Computed values

According to DFT-PBE, an As_S center (site 1 of 2) in a sheet of Hf3S5Se (20% As substitution) has a calculated maximum bandgap in the neighbourhood of the Fermi energy of 0.421 eV and a calculated energy gap between occupied and unoccupied states of 0.000 eV. According to DFT-r2SCAN, a V_P⁰ center (7-fold site) in strontium phosphide (Sr3P4) (space group No. 1) (supercell size: 28 atoms) has a calculated maximum bandgap in the neighbourhood of the Fermi energy of 1.071 eV and a calculated energy gap between occupied and unoccupied states of 0.000 eV. According to optB88-vdW, an As_Se center in LaNaOSe (space group No. 160) (1-in-13 replacement) has a calculated maximum bandgap in the neighbourhood of the Fermi energy of 1.562 eV and a calculated energy gap between occupied and unoccupied states of 0.000 eV. At the r²SCAN0 level, SiGe3S4Se4 (space group P1) shows a calculated maximum bandgap in the neighbourhood of the Fermi energy of 3.208 eV and a calculated energy gap between occupied and unoccupied states of 3.208 eV. According to DFT-HSE06, a Cd_Al center in magnesium scandium aluminum oxide (MgScAlO4) (space group No. 160) (1-in-4 replacement) has a calculated maximum bandgap in the neighbourhood of the Fermi energy of 3.961 eV, a calculated energy gap between occupied and unoccupied states of 0.406 eV, a total spin magnetic moment of the cell of 1 μ_B and a largest on-site spin moment of 0.347 μ_B. At the DFT-PBEsol level, a V_C⁰ center (next to 2 Si and 2 Sn) in SnSi4C5 (space group No. 44) (supercell size: 30 atoms) (remark: doubtful: the moment doesn't fit the electron count, so bands are partly filled on this k-mesh) shows a calculated maximum bandgap in the neighbourhood of the Fermi energy of 1.268 eV and a calculated energy gap between occupied and unoccupied states of 0.000 eV. At the HSE06@PBE level, a V_N⁰ center (site 2 of 2) in BN (space group No. 187) (supercell size: 36 atoms) shows a calculated maximum bandgap in the neighbourhood of the Fermi energy of 3.448 eV, a calculated energy gap between occupied and unoccupied states of 0.808 eV, a total spin magnetic moment of the cell of 1 μ_B and a largest on-site spin moment of 0.043 μ_B. Measurements on undoped BN (P-6m2) find an optical gap of 6.04 eV (deep-UV cryogenic micro-photoluminescence of the exciton). At the DFT-HSE06 level, a sheet of HfZrS3Te shows a calculated maximum bandgap in the neighbourhood of the Fermi energy of 0.527 eV and a calculated energy gap between occupied and unoccupied states of 0.527 eV. According to DFT-r2SCAN, a Cd_Na center in sodium yttrium sulfide (NaYS2) (space group No. 166) (25% Cd substitution) (remark: doubtful: the moment doesn't fit the electron count, so bands are partly filled on this k-mesh) has a calculated maximum bandgap in the neighbourhood of the Fermi energy of 2.034 eV and a calculated energy gap between occupied and unoccupied states of 0.000 eV. When NaYS2 (R-3m) is measured, the band gap is 4.01 eV (doped, band edge in photoluminescence excitation). According to WC, In substituting for Mg in CsMgF3 (space group Pm-3m) (25% In) (remark: doubtful) has a calculated maximum bandgap in the neighbourhood of the Fermi energy of 3.294 eV. According to optB88-vdW, an O_i⁰ center in AlAsO4 (space group No. 82) (supercell size: 30 atoms) has a calculated maximum bandgap in the neighbourhood of the Fermi energy of 3.004 eV and a calculated energy gap between occupied and unoccupied states of 3.004 eV. At the DFT-PBEsol level, a Cu_i⁰ center in wurtzite AlAs (supercell size: 36 atoms) shows a calculated maximum bandgap in the neighbourhood of the Fermi energy of 0.841 eV and a calculated energy gap between occupied and unoccupied states of 0.000 eV. In the lab, undoped AlAs (F-43m) shows a band gap of 2.16 eV (approximate). At the HSE06@PBE level, a Se_i⁰ center in Se (space group No. 152) (supercell size: 27 atoms) shows a calculated maximum bandgap in the neighbourhood of the Fermi energy of 0.913 eV and a calculated energy gap between occupied and unoccupied states of 0.913 eV. As measured, undoped Se (hexagonal selenium, P3121) has a band gap of 1.8 eV (quoted experimental value). According to HSE06@PBE, Cd3SeTe2 (space group No. 6) has a calculated maximum bandgap in the neighbourhood of the Fermi energy of 1.206 eV and a calculated energy gap between occupied and unoccupied states of 1.206 eV. At the DFT-PBE level, a V_Na⁰ center in rock-salt NaCl (space group No. 225) (supercell size: 32 atoms) shows a calculated maximum bandgap in the neighbourhood of the Fermi energy of 5.427 eV and a calculated energy gap between occupied and unoccupied states of 0.000 eV. In experiments on undoped NaCl (cubic, Fm-3m), the band gap is 8.8 eV. According to HSE06@PBE, a P_As⁰ center (next to 1 Al and 3 In) in Al3In4P5As2 (space group No. 8) (supercell size: 42 atoms) has a calculated maximum bandgap in the neighbourhood of the Fermi energy of 1.810 eV and a calculated energy gap between occupied and unoccupied states of 1.810 eV.